At the HSE06 hybrid DFT level, wurtzite-derived Zn2PN3 ([100] axis strained uniaxially by +1.2%) shows a theoretical band gap of 4.14 eV. In experiments on unstrained Zn2PN3 (Cmc21), the band gap is 3.8 eV (powder, 295 K, diffuse reflectance).